DFT results

compound & symmetry & expt. & method & volume per atom [A^3/atom] \\
\hline
actinium tin germanide (AcSnGe) & Cmcm & - & DFT (LDA) & 28.1 \\
Th2Ru2In intermetallic & P4/mbm & - & DFT-PBEsol & 21.7 \\
Ca8Ga12O25(O2) & R3m & - & HSEsol & 15.3 \\
iron palladium beryllium silicide (Fe14Pd44BeSi) & Pm & - & DFT (r2SCAN) & 14.3 \\
hafnium indium boride (HfInB) & P-3m1 & - & r²SCAN+rVV10 & 16.1 \\
LiTlCuInS4 & I-4 & - & DFT (r2SCAN) & 22.5 \\
Hf12PdZn4Bi2 & Cmmm & - & r²SCAN+rVV10 & 21.1 \\
NaSrPd6Si & F-43m & - & DFT (r2SCAN) & 17.6 \\
Y4O5Se & P-3m1 & - & DFT (r2SCAN) & 15.3 \\
KSc2OTe2 & P4/mmm & - & DFT (r2SCAN) & 25.7 \\
Nb14S5 & Pnma & volume = 16.24 Å³/atom (diffraction) & DFT (r2SCAN) & 16.4 \\
Bi2Ga4O9 & Pbam & volume = 13.00 Å³/atom (diffraction) & r²SCAN+rVV10 & 12.8 \\